First-principles data

formula	symmetry	system	theory	remark	cell volume per atom [Å³/atom]	experiment
SrRuRhAs2	I-4m2	-	DFT-PBEsol	-	19	-
MgGeO3	P21/m	-	r2SCAN+rVV10	-	12	MgGeO3 (C2/c): volume = 10.88 Å³/atom (293 K, diffraction)
HfScTa4	F-43m	-	DFT-PBEsol	-	20	-
tetragonal Sc2RhZn	P4/mmm, no. 123	-	r2SCAN-L	-	18	-
tetragonal CsBe4P3	P4/mmm, no. 123	-	DFT (LDA)	-	16	-
TiSnS2Se2	P-3m1	at 6 GPa	r2SCAN+D3(BJ)	-	20	-
tetragonal KMg4SbBi2	P4/mmm, no. 123	-	LAK	-	32	-
Si3C	P3m1	at 15 GPa	Tersoff (force field)	-	13	-
rhombohedral ordered Mg0.5Cd0.5O	R-3m, no. 166	-	LAK	-	11	-
tetragonal MoPt3Al2	P4/mmm, no. 123	-	BEEF-vdW	-	15	-
monoclinic Ba2LaAsO6	C2/m, no. 12	-	DFT-r2SCAN	-	15	-
GaAlB2Sb4	Pmm2	-	DFT-PBEsol	-	23	-
cubic ZrCuIn	F-43m, no. 216	-	HSEsol	-	19	-
monoclinic Sr4AsSbBr2	P2/m, no. 10	-	DFT-PBEsol	-	34	-
ScGaN2	P3m1	-	DFT-HSE06	-	13	-
tetragonal VPtO4	I4_1md, no. 109	-	DFT-r2SCAN	not the ground state	10	-